compound, symmetry, experiment, method, remark, result
PrPt2, "Fd-3m, #227", volume 19.09 Å³/atom (diffraction), DFT (r2SCAN), -, volume 19.7 Å³/atom
CoGa3, "P42/mnm, #136", "formation enthalpy -117.6 kJ/mol (powder, 298 K, direct synthesis calorimetry)", DFT (r2SCAN), -, formation energy -0.18 eV/atom
griceite (lithium fluoride), -, "longitudinal speed of sound 7.2 km/s (298 K), transverse speed of sound 4.308 km/s (rock salt, 298 K, adiabatic, Hill average from single-crystal constants, ultrasonic pulse), Debye temperature 740 K (calorimetric, specific heat)", MS2, -, longitudinal speed of sound 7.46 km/s; transverse speed of sound 4.51 km/s; Debye temperature 741 K
CaTa4O11, P6322, volume 12.84 Å³/atom (diffraction), rev-vdW-DF2, -, volume 13.0 Å³/atom
zirconium nickel stannide half-Heusler, -, a = 6.108 Å (laboratory powder XRD), r2SCAN0, -, lattice constant a 6.079 Å
hcp Re, P63/mmc, "C33 682.82 GPa (hcp, single crystal, 298 K, adiabatic), C44 168.5 GPa (hexagonal, single crystal, 293 K, ultrasonic), C66 171.4 GPa (hexagonal, single crystal, 298 K)", rev-vdW-DF2, -, elastic constant C33 686 GPa; elastic constant C44 160 GPa; elastic constant C66 176 GPa
Heusler Pd2TiIn, -, -, rev-vdW-DF2, -, net magnetic moment 0.00 μB/atom
halite (common salt), -, zone-centre TO phonon 163.4 cm⁻¹ (300 K), HSEsol, -, TO phonon at Γ 169 cm⁻¹
Ti3AlC2, P63/mmc, highest zone-centre phonon 663 cm⁻¹ (by Raman scattering), revPBE, without LO-TO splitting, highest zone-center phonon frequency 646 cm-1
GdPd, Cmcm, "formation enthalpy -165 kJ/mol (298 K, high temperature calorimetry)", "PET-OMATPES (a learned potential that was trained on r2SCAN), at its own relaxed structure and not DFT's", -, formation energy -0.88 eV/atom
skutterudite LaOs4Sb12, -, a = 9.303 Å (X-ray diffraction), revPBE, -, lattice constant a 9.468 Å
NdTe2, P4/nmm, volume 29.30 Å³/atom (diffraction), DFT (r2SCAN), -, volume 31.1 Å³/atom